Ti2NiS2Se2 (space group No. 12) | SevenNet-0 (machine-learned potential) | shear modulus (VRH average) 36.66 GPa | isotropic Young's modulus in the Voigt–Reuss–Hill (VRH) scheme 96.63 GPa
Ti2CoCu (space group P4/mmm) | PET-OMat-S (machine-learned potential) | shear modulus (VRH average) 27.23 GPa | isotropic Young's modulus in the Voigt–Reuss–Hill (VRH) scheme 76.75 GPa | elastic constant C11 158.8 GPa | elastic constant C12 132.2 GPa | elastic constant C13 131.2 GPa | elastic constant C33 165.1 GPa
Ta2NbC3 (space group P3) | SevenNet-l3i5 (machine-learned potential) | shear modulus (VRH average) 77.25 GPa | isotropic Young's modulus in the Voigt–Reuss–Hill (VRH) scheme 209.9 GPa | elastic constant C11 265.8 GPa | elastic constant C12 191.2 GPa | elastic constant C13 214.4 GPa | elastic constant C33 638.5 GPa
TaHfSi2 (space group No. 166) | PET-OMat-S (machine-learned potential) | shear modulus (VRH average) 43.17 GPa | isotropic Young's modulus in the Voigt–Reuss–Hill (VRH) scheme 117.7 GPa | elastic constant C11 201.7 GPa | elastic constant C12 93.15 GPa | elastic constant C13 133.3 GPa | elastic constant C33 162.8 GPa
TiGa2InSb4 (space group No. 25) | PET-OMat-S (machine-learned potential) | shear modulus (VRH average) 10.27 GPa | isotropic Young's modulus in the Voigt–Reuss–Hill (VRH) scheme 28.43 GPa | isotropic Poisson ratio (VRH) 0.384 | longitudinal wave speed cL in a polycrystal 3.277 km s⁻¹ | polycrystalline shear wave velocity 1.421 km s⁻¹ | Debye temperature ΘD from the average sound velocity 150.2 K
PbSiC2 (space group No. 160), using the SnSiC2 cell parameters | DFT (PBE) | shear modulus (VRH average) 96.47 GPa | isotropic Young's modulus in the Voigt–Reuss–Hill (VRH) scheme 246.2 GPa | elastic constant C11 325.1 GPa | elastic constant C12 107.6 GPa | elastic constant C13 96.33 GPa
Ag2NiGeO4 (space group Pmm2) | PET-OMat-S (machine-learned potential) (remark: doubtful: it relaxed to a cell whose proportions differ from the given one's by over 8%) | shear modulus (VRH average) 46.52 GPa | isotropic Young's modulus in the Voigt–Reuss–Hill (VRH) scheme 122.9 GPa
AlIn2Sb3 (space group No. 119) | DFT (PBE) (remark: doubtful) | shear modulus (VRH average) 20.87 GPa | isotropic Young's modulus in the Voigt–Reuss–Hill (VRH) scheme 53.31 GPa | elastic constant C11 70.16 GPa | elastic constant C12 21.07 GPa | elastic constant C13 29.33 GPa | elastic constant C33 59.13 GPa
SiGe (space group Imm2) | GFN1-xTB (tight binding) | shear modulus (VRH average) 29.17 GPa | isotropic Young's modulus in the Voigt–Reuss–Hill (VRH) scheme 77.04 GPa | isotropic Poisson ratio (VRH) 0.320 | calculated Vickers hardness (empirical relation) 4.405 GPa | longitudinal wave speed cL in a polycrystal 5.662 km s⁻¹ | polycrystalline shear wave velocity 2.911 km s⁻¹
In2AlNSb2 (space group C2/m) | PET-MAD-S 1.6 (machine-learned potential) | shear modulus (VRH average) 10.50 GPa | isotropic Young's modulus in the Voigt–Reuss–Hill (VRH) scheme 29.05 GPa | isotropic Poisson ratio (VRH) 0.383 | longitudinal wave speed cL in a polycrystal 3.097 km s⁻¹ | polycrystalline shear wave velocity 1.349 km s⁻¹ | Debye temperature ΘD from the average sound velocity 155.9 K
Heusler AlRu2Ta (space group No. 225) | optB88-vdW | shear modulus (VRH average) 129.0 GPa | isotropic Young's modulus in the Voigt–Reuss–Hill (VRH) scheme 328.8 GPa | elastic constant C11 428.0 GPa | elastic constant C12 150.8 GPa | elastic constant C44 122.9 GPa | isotropic Poisson ratio (VRH) 0.275
MnLiAs (space group No. 129) | DFT (PBEsol) | shear modulus (VRH average) 32.86 GPa | isotropic Young's modulus in the Voigt–Reuss–Hill (VRH) scheme 79.27 GPa | max. atomic spin moment ms 2.931 μ_B | isotropic Poisson ratio (VRH) 0.206 | longitudinal wave speed cL in a polycrystal 4.262 km s⁻¹ | polycrystalline shear wave velocity 2.593 km s⁻¹; vs expt.: ordered moment 3.72 μB (for Mn, at 1.6 K, by neutron diffraction, on a powder)